Computed values

We ran r²SCAN on RuY₂O₅ [Pnma] and found that its atomic volume is 12.9 A^3/atom.
When rock-salt NaCl [Fm-3m] is calculated with r2SCAN+rVV10, the atomic volume is 21.6 A^3/atom. Experimentally, it has a volume of 22.19 Å³/atom (diffraction).
When ScAg₂SbO₅ [Imm2] is calculated with r2SCAN+rVV10, the atomic volume is 13.3 A^3/atom.
When Th₃NiSiO₅ [P4/nmm] is calculated with r²SCAN, the atomic volume is 15.1 A^3/atom.
We ran r²SCAN on Ba3Sn3N4 [P4/nmm] and found that its atomic volume is 22.3 A^3/atom.
We ran r²SCAN on Nb₂SrO₅ [Pmmm] and found that its atomic volume is 13.1 A^3/atom.
We ran r²SCAN on ThLi₃KO₄ [P2₁/m] and found that its atomic volume is 12.4 A^3/atom.
We ran r2SCAN+rVV10 on Zn₂B₆Sb₅ [C2/m] (non-spin-polarized) and found that its atomic volume is 18.2 A^3/atom.
When Ba2OsC2 [P63/m] is calculated with r²SCAN, the atomic volume is 24.2 A^3/atom.
We ran r²SCAN on Al3C2N [R-3m] and found that its atomic volume is 10.9 A^3/atom.
When NaSrNbVO6 [P21] is calculated with r²SCAN, the atomic volume is 11.9 A^3/atom.
When RhTaMoO7 [C2] is calculated with r2SCAN+rVV10, the atomic volume is 11.3 A^3/atom.
When nickel(II) stannate [R3c] is calculated with r2SCAN+U, the atomic volume is 11.0 A^3/atom.
When GaNi [P2₁3] is calculated with r²SCAN, the atomic volume is 12.2 A^3/atom. As measured, GaNi (Pm-3m) has a volume of 12.02 Å³/atom (diffraction).
When AgSnBr3 [R3c] is calculated with r2SCAN+rVV10, the atomic volume is 31.1 A^3/atom.
When GeN [R-3] is calculated with r²SCAN, the atomic volume is 14.8 A^3/atom.